{"formula": "rhombohedral LaGaO3", "case": "uniaxial strain ∥ [0001]: -3%, transverse dimensions constant", "xc": "HSE06 hybrid DFT", "computed E_g^dir [eV]": 5.795, "experiment": "unstrained LaGaO3 (orthorhombic perovskite, Pnma): band gap 4.4 eV"}
{"formula": "BeAg2PbSe4", "sg": "I-4", "case": "using the BeAg2GeSe4 cell parameters", "xc": "HSE06 hybrid DFT", "computed E_g^dir [eV]": 0.909}
{"formula": "Sr2ZnO2Br2", "sg": "C2/m", "case": "(100) plane strained biaxially by +0.5%", "xc": "B3LYP+SOC", "computed E_g^dir [eV]": 5.438}
{"formula": "NaBaAgSnS4", "sg": "I-4", "case": "at 1 GPa", "xc": "HSE06 hybrid DFT", "computed E_g^dir [eV]": 2.777}
{"formula": "CsLuO2", "sg": "P63/mmc", "case": "on the lattice of RbLuO2", "xc": "PBEsol0", "computed E_g^dir [eV]": 5.148}
{"formula": "Sr2AlNbO6", "sg": "Fm-3m", "case": "-0.5% biaxial strain in the (110) plane", "xc": "r2SCAN meta-GGA", "computed E_g^dir [eV]": 3.485}
{"formula": "SrCa2Sb2", "sg": "P-3m1", "xc": "HSE06 hybrid DFT", "computed E_g^dir [eV]": 2.379}
{"formula": "TiGe3C4", "sg": "P3m1", "case": "using the TiSi3C4 cell parameters", "xc": "DFT (PBEsol)", "computed E_g^dir [eV]": 1.453}
{"formula": "2H-MoTe2", "sg": "P63/mmc", "case": "(0001) plane strained biaxially by +2%", "xc": "HSE06 hybrid DFT", "computed E_g^dir [eV]": 1.231, "experiment": "unstrained MoTe2 (P63/mmc): smallest direct gap 1.06 eV (spectroscopic ellipsometry)"}
{"formula": "Ba3Ga2WO9", "sg": "P-3m1", "case": "on the lattice of Ba3In2WO9", "xc": "HISS+SOC", "computed E_g^dir [eV]": 4.759}
{"formula": "Zn2SCl2", "sg": "P-3m1", "xc": "HSE06+D3", "computed E_g^dir [eV]": 3.306}
{"formula": "scheelite LuNbO4", "sg": "I41/a", "case": "(001) plane strained biaxially by -0.5%", "xc": "HSE06 hybrid DFT", "computed E_g^dir [eV]": 5.466}
{"formula": "ordered Ge0.75Si0.25O2", "sg": "Pmmm", "xc": "HSE06 hybrid DFT", "computed E_g^dir [eV]": 4.415}
{"formula": "TiGeSi2O8", "sg": "Immm", "case": "(001) plane strained biaxially by -0.8%", "xc": "HSE06 hybrid DFT", "computed E_g^dir [eV]": 3.531}
{"formula": "Ag2GaBS4", "sg": "I-4", "xc": "HSE06 hybrid DFT", "computed E_g^dir [eV]": 2.974, "direction-averaged hole mass m_h (harmonic mean) [m_0]": 0.804}
{"formula": "tetradymite (Bi2Te2S)", "xc": "HSE06 hybrid DFT", "computed E_g^dir [eV]": 0.743, "experiment": "band gap 0.22 eV (polycrystal, from the Seebeck coefficient against temperature)"}
{"formula": "Na2PbSnCl6", "sg": "R3", "xc": "B3LYP+SOC", "computed E_g^dir [eV]": 4.168, "Hill-averaged shear modulus G_H [GPa]": 4.96, "Hill-averaged Young's modulus [GPa]": 12.38, "second-order elastic constant C11 [GPa]": 16.84, "second-order elastic constant C12 [GPa]": 7.43, "second-order elastic constant C13 [GPa]": 3.68}
{"formula": "Al5P2AsN2", "sg": "I-4m2", "xc": "r2SCAN meta-GGA", "computed E_g^dir [eV]": 2.129}
{"formula": "CsKPbF6", "sg": "P3m1", "case": "(0001) plane strained biaxially by -1%", "xc": "DFT-LDA", "computed E_g^dir [eV]": 3.533}
{"formula": "MgS", "sg": "P42/mnm", "case": "(110) plane strained biaxially by +1%", "xc": "HSE06 hybrid DFT", "computed E_g^dir [eV]": 4.378}
{"formula": "Sc2InAlN4", "sg": "P3m1", "case": "at 4 GPa", "xc": "HSE06 hybrid DFT", "remark": "doubtful: the cell's symmetry or starting geometry may have kept it from a lower structure", "computed E_g^dir [eV]": 2.881}
{"formula": "KCaBr3", "sg": "Cmcm", "case": "(001) plane strained biaxially by -1.5%", "xc": "DD-r2SCANH", "computed E_g^dir [eV]": 7.435}
{"formula": "chalcopyrite CuAlS2", "sg": "I-42d", "case": "(110) plane strained biaxially by +3%", "xc": "HSE06 hybrid DFT", "computed E_g^dir [eV]": 2.931, "E_strain [meV/atom]": 15.43, "⟨σ_∥⟩ (tension positive) [GPa]": 4.308, "experiment": "unstrained CuAlS2 (I-42d): band gap 3.49 eV (300 K, optical)"}
{"formula": "GaP", "sg": "Pa-3", "case": "using the GaAs cell parameters", "xc": "HSEsol", "computed E_g^dir [eV]": 0.518, "experiment": "unstrained GaP (zincblende, F-43m): smallest direct gap 2.8 eV (Γ15v to Γ1c)"}
{"formula": "YSeI", "sg": "Pmmn", "case": "using the YSI cell parameters", "xc": "HSE06+D3", "computed E_g^dir [eV]": 3.020}
{"formula": "Zn2SnSiAs4", "sg": "I-42m", "xc": "HSE06 hybrid DFT", "computed E_g^dir [eV]": 0.738}
{"formula": "In2Ga2BN5", "sg": "I-4m2", "xc": "DFT (PBEsol)", "computed E_g^dir [eV]": 0.716}
{"formula": "RbKZn2As2", "sg": "P-3m1", "xc": "HSE06 hybrid DFT", "computed E_g^dir [eV]": 1.023}
{"formula": "LaInAl2N4", "sg": "I-4", "case": "using the YInAl2N4 cell parameters", "xc": "DD-r2SCANH", "computed E_g^dir [eV]": 2.841}
{"formula": "θ-Al2O3", "sg": "C2/m", "case": "at 6 GPa", "xc": "DFT (PBEsol)", "computed E_g^dir [eV]": 5.111, "experiment": "Al2O3 (α, R-3c) at ambient pressure: band gap 8.8 eV (300 K)"}
{"formula": "PbCd3Se3Te", "sg": "Pmm2", "case": "+3% biaxial strain in the (010) plane, other dimensions held", "xc": "r2SCAN meta-GGA", "computed E_g^dir [eV]": 1.885}
{"formula": "NaRhS2", "sg": "P-3m1", "xc": "r2SCAN meta-GGA", "computed E_g^dir [eV]": 1.361}